Calculated properties

Within AFQMC on cohesion (against r2SCAN), zircon-type ZrSiO4 is found to have an AFQMC correction to the cohesive energy of 0.08 eV per atom.
Within scattering in proportion to the density of states in r2SCAN, iron diboride (No. 62) (temperature: 900) is found to have a thermoelectric power of the undoped compound at 900 K, with relaxation time inversely proportional to the density of states of 370 μV K⁻¹.
Within the RPA on formation and cohesion (on r2SCAN's orbitals), L21 AlZrCo2 is found to have a RPA atomization energy per atom of 4.81 eV per atom.
Within DFT (r2SCAN), CaMn6GaGe5 (P-6m2) is found to have a largest atomic magnetic moment of 3.41 μ_B, a spontaneous magnetization of 0.00 T, a magnitude of the spin polarisation P at the Fermi energy of 0.00 % and an E(lowest non-FM order) − E(FM) of -66 meV per magnetic atom.
Within r2SCAN+U+rVV10, CrOF (No. 59) is found to have a ρ of 4.50 g/cm^3 and a formation energy with respect to competing phases of 43 meV per atom.
Mo2ScO6 (No. 14) was studied in DFT (r2SCAN), where its G-modulus equals 109 GPa and its E-modulus equals 281 GPa.
Al10MgO16 (No. 160) was studied in QSGW with the vertex, where its bandgap E_g (QSGW + vertex) equals 9.12 eV.
Within DFT (r2SCAN), Ga4SiO8 (C2/m) is found to have an E_f of -2.24 eV per atom.
Within Boltzmann equation in r2SCAN, Zn9Cu2Ca (No. 141) (temperature: 300) (remark: without scattering by electrons; metallic, and in good metals electrons carry most of the heat; the lattice part leaves out scattering by electrons, so may be too high) is found to have an average κ_L at room temperature (BTE, r2SCAN) of 1.59 W/(m K), a worst-direction phonon thermal conductivity k_ph at room temperature (Boltzmann transport, r2SCAN) of 1.51 W/(m K) and a max-to-min anisotropy ratio of the phonon thermal conductivity at room temperature from r²SCAN BTE calculations of 1.16.
Within DFT (r2SCAN), the (111) surface of L12-ordered PtFe3 is found to have a WF of 4.87 eV.
Within r2SCANh, SnPdZr (No. 194) is found to have an E_f of -0.75 eV per atom.
ZrZnN2 (No. 141) was studied in DFT (r2SCAN), where its ρ equals 6.61 g/cm^3, its formation energy with respect to competing phases equals 77 meV per atom and its atomisation energy per atom equals 5.23 eV per atom.
Bi5AgS8 (No. 216) was studied in hybrid DFT (HSE06) (remark: with spin-orbit coupling), where its formation energy with respect to competing phases equals 43 meV per atom.
MnPd6Zn5 (Cmmm) was studied in DFT (r2SCAN), where its total magnetic moment per atom equals 0.00 Bohr magnetons per atom.
Within derived from the RPA on the spins' coupling (on r2SCAN+U's orbitals), inverse spinel nickel ferrite (No. 91) is found to have an unsigned energy separation between parallel spin alignment and the most energetically favourable other spin arrangement (RPA) of 205 meV per magnetic atom.
Within DFT (r2SCAN), FeCaLiN2 (No. 12) is found to have an E_f of -0.67 eV per atom.
Within r2SCAN+U, MoGaF6 (No. 148) (remark: the magnetic order is undecided) is found to have a total magnetic moment per atom of 0.38 Bohr magnetons per atom.
Within DFT (r2SCAN), chalcopyrite AgGaSe2 (I-42d) is found to have a reaction energy for release of solid selenium of 0.78 eV per Se atom and a weight loss as selenium in the first decomposition step of 23.5 %.
RhMgGe2 (No. 63) was studied in DFT (r2SCAN), where its bulk modulus B equals 108 GPa.
Within AFQMC on cohesion (with the RPA's size correction), Zn2SrN2 (No. 164) is found to have an auxiliary-field QMC cohesive energy E_coh of 3.26 eV per atom and a fraction of the cohesive energy due to electron correlation of 60 %.
Within r2SCAN+rVV10, WBi6O12 (No. 148) is found to have a bulk modulus B of 82 GPa.
Within r2SCAN+rVV10, Cu2SiS3 (No. 36) is found to have a calculated bandgap energy of 1.52 eV. Measurements on Cu2SiS3 (Cc) find a band gap of 2.56 eV (powder).
Within G0W0@r2SCAN (with r2SCAN's spin-orbit coupling added), RuBiTe (No. 14) is found to have a calculated G0W0+SOC direct band gap of 0.82 eV and a calculated minimum direct gap minus fundamental gap from G0W0 with spin-orbit coupling of 0.29 eV.
Within DFT (r2SCAN), the (110) surface of C15 Mo2Zr is found to have an E_surf of 2.80 J/m2.